Q: What does DFT-PBE give for Ti$_2$NbVSi$_8$ [C222, #21] (+6.75% [010]/[100] shear strain)?
A: The density of electronic states g(E) within roughly 0.4 eV on either side of the Fermi level is 0.321 states/eV per atom.

Q: What does MACE-MPA-0 (machine-learned potential) give for Bi$_2$FeAlO$_6$ [R3, #146] ((0001)-plane biaxial strain: +2%) (remark: not the ground state)?
A: The strain-induced change in total energy is 9.084 meV atom⁻¹ and the average in-plane stress (σ$_{xx}$ + σ$_{yy}$)/2 (tensile > 0) is 5.783 GPa.

Task: estimate the DFT-PBE result for CoNi$_3$B$_2$ [C2, #5] ((100)-plane biaxial strain: -2.4%).
Answer: total magnetic moment per atom 0.00 μ_B/atom

Q: What does DFT-PBE give for SrPbTa$_2$O$_6$ [Fm$\bar{3}$m, #225]?
A: The density of electronic states g(E) within roughly 0.4 eV on either side of the Fermi level is 0.328 states/eV per atom.

Experimentally, CoPt (P4/mmm) has a net moment of 1.2 μB/atom.
Task: estimate the LAK result for fct CoPt.
Answer: total magnetic moment per atom 1.23 μ_B/atom

Experimentally, LiSiNO (Pca21) has a = 5.199, b = 6.389, c = 4.74 Å (on the paper's own axes).
Q: What does DFT-PBEsol give for alpha-LiSiNO?
A: The a-axis length is 5.197 Å, the lattice parameter b is 6.368 Å, the lattice parameter c is 4.750 Å, the density ρ is 2.748 g/cc and the mean NN distance is 1.720 Å.

Q: What does CHGNet 0.3.0+D3(BJ) (machine-learned potential) give for BPS$_4$ [I222, #23] (remark: doubtful: it relaxed to a cell whose proportions differ from the given one's by over 8%)?
A: The softest optical mode frequency at q = 0 (negative if unstable) is -70.23 cm-1.

Task: estimate the DFT-PBE result for ordered W$_{0.75}$Mo$_{0.25}$ [P2/m, #10].
Answer: density of electronic states g(E) within roughly 0.2 eV on either side of the Fermi level 0.496 states/eV per atom and average Fermi velocity 7.172 10⁵ m/s

Task: estimate the PET-OMat-S (machine-learned potential) result for NbZr2O6 [I4/mmm] (+1.2% biaxial strain in the (110) plane).
Answer: atomic volume 11.2 Å³/atom

Q: What does DFT-PBEsol give for Zr2CN [R-3m]?
A: The density of electronic states g(E) within roughly 0.2 eV on either side of the Fermi level is 0.253 states/eV per atom and the average Fermi velocity is 8.262 10⁵ m/s.

Task: estimate the DFT-PBEsol result for Al$_2$O$_2$Se [I4/mmm, #139] (remark: doubtful: it includes the strain energy of another functional's geometry).
Answer: enthalpy of formation -1.86 eV per atom

Q: What does DFT-r2SCAN give for ordered CuIn$_{0.5}$Al$_{0.5}$O$_2$ [P$\bar{3}$m1, #164] (same cell size and shape as Cu$_2$GaAlO$_4$)?
A: The softest optical mode frequency at q = 0 (negative if unstable) is 18.79 cm-1.

Q: What does MACE-MPA-0 (machine-learned potential) give for Mn$_3$Co$_6$Ga$_2$Si [I4/mmm, #139] ((001)-plane biaxial strain: +1%)?
A: The strain-induced change in total energy is 1.531 meV atom⁻¹ and the average in-plane stress (σ$_{xx}$ + σ$_{yy}$)/2 (tensile > 0) is 2.138 GPa.

Task: estimate the DFT-PBE result for ε-FeSi-type NiSi.
Answer: density of electronic states g(E) within roughly 0.2 eV on either side of the Fermi level 0.340 states/eV per atom

Task: estimate the r2SCAN+D3(BJ)-ATM result for HfSn$_3$O$_8$ [C222, #21].
Answer: effective mass of electrons 0.34 m₀

Q: What does DFT-r2SCAN give for GePb$_3$ [P2/m, #10]?
A: The theoretical E$_g$ is 0.00 eV.

Task: estimate the PBE+D3(BJ) result for VHfTaS6 [P3m1] (+2% uniaxial strain along [1-100]).
Answer: lattice parameter c 16.89 Å, density ρ 5.843 g/cc, mean NN distance 2.454 Å, shortest V–neighbor distance in the first coordination shell 2.385 Å, maximum first-shell V–neighbour separation r$_{max}$ 2.411 Å and strain averaged over the two transverse directions -0.351 %

Q: What does MACE-MPA-0 (machine-learned potential) give for EuZnTe$_2$ [R$\bar{3}$m, #166] (remark: without LO-TO splitting)?
A: The top zone-centre optical mode is 114 cm-1.

Q: What does DFT-PBE give for Ba2SnTiSe6 [Pmm2]?
A: The enthalpy of formation is -1.17 eV per atom.

Task: estimate the DFT-PBEsol result for CeCu₃GaAl [P2/m] (+2.4% (010) biaxial strain) (remark: doubtful).
Answer: density of electronic states g(E) within roughly 0.2 eV on either side of the Fermi level 1.011 states/eV per atom

Task: estimate the PBE+D3(BJ) result for WZrSe$_4$ [P$\bar{6}$m2, #187].
Answer: enthalpy of formation -0.80 eV per atom

Q: What does PW91 give for a sheet of In3AlGa2Se6 (+2.4% biaxial strain in its plane) (remark: doubtful)?
A: The electron affinity (EA) is 4.43 eV.

Task: estimate the SevenNet-l3i5 (machine-learned potential) result for a sheet of FeS (+1.5% uniaxial strain in its plane, at right angles to a shortest lattice vector, other dimensions held).
Answer: strain-induced change in total energy 2.355 meV atom⁻¹ and uniaxial membrane stress (negative in compression) 1.586 N/m

Q: What does DFT-r2SCAN give for Ti3MoAl8 [Imm2] (-3% uniaxial strain along [100])?
A: The theoretical E$_g$ is 0.00 eV.